Simulation summary

| Formula | Symmetry | Case | Theory | Result | expt. |
|---|---|---|---|---|---|
| cubic CoAl (cobalt aluminide) | P2_13 | +2.4% shear deformation between [110] and [001] | EAM (force field) | E(ε) − E(0) 1.511 meV/atom; stress in shear 1.833 GPa | - |
| hexagonal MnB2 (manganese diboride) | P6/mmm | at 20 GPa | r²SCAN | DOS within ~0.4 eV of EF 0.107 states/eV per atom; highest spin moment of any atom 2.713 μB | MnB2 (P6/mmm) at ambient pressure: ordered moment 2.6 μB (powder, for Mn, neutron diffraction) |
| Al4Se3S | P3m1 | - | PBE+D3(BJ) | compression modulus 31 GPa | - |
| hexagonal GeSi2C3 | P6_3mc | -2.4% biaxial strain in (11-20), no Poisson relaxation | GFN1-xTB (tight binding) | hole effective mass mh* harmonically averaged over directions 1.282 m0; E(ε) − E(0) 20.85 meV/atom; mean in-plane normal stress in the tension-positive convention -12.59 GPa | - |
| tetragonal MnCuBaYO5 | P4mm | - | GGA-PBEsol | density ρ 6.325 g/cm3; mean nearest-neighbor separation 2.054 Å; unit-cell edge length a 3.857 Å; unit cell dimension c 7.496 Å; average nearest-neighbor distance at the 5-coordinate Mn site 1.934 Å | - |
| orthorhombic HfSiO4 (hafnium orthosilicate) | Cmmm | -1.2% (100) biaxial strain | PET-MAD-S 1.6 (machine-learned potential) | E(ε) − E(0) 5.181 meV/atom; mean in-plane normal stress in the tension-positive convention -6.848 GPa | - |
| trigonal V2S3Se | P-3m1 | - | PBE+D3(BJ) | density ρ 4.486 g/cm3; mean nearest-neighbor separation 2.361 Å; unit-cell edge length a 3.175 Å; unit cell dimension c 23.50 Å | - |
| orthorhombic MoNb5N6 | Amm2 | uniaxial strain ∥ [010]: -2% | PET-OMAD-S (machine-learned potential) | E(ε) − E(0) 5.351 meV/atom; uniaxial stress (tension positive) -8.578 GPa | - |
| orthorhombic SnSiO4 | Cmmm | -1.2% (010) biaxial strain | RPBE | lowest ω_opt(Γ) (< 0 if imaginary) 90.39 cm-1 | - |
| baddeleyite-type hafnium dioxide | - | - | GGA-PBEsol | unit-cell edge length a 5.104 Å; b-axis lattice constant 5.188 Å; unit cell dimension c 5.265 Å; density ρ 10.17 g/cm3; mean nearest-neighbor separation 2.079 Å; β (conventional cell) 99.63 deg | a = 5.116, b = 5.172, c = 5.295 Å (on the paper's own axes), density 10.108 g/cm³ (monoclinic, baddeleyite type, 298 K, X-ray density) |
| trigonal Sn2CGe | P3m1 | - | MACE-MPA-0 (machine-learned potential) | lowest ω_opt(Γ) (< 0 if imaginary) 21.83 cm-1 | - |
| Cr3Se4 | - | sheet, uniaxial strain εxx = +2%, x ∥ shortest lattice vector | DFT-LDA | total magnetic moment per atom 1.43 μB/atom | - |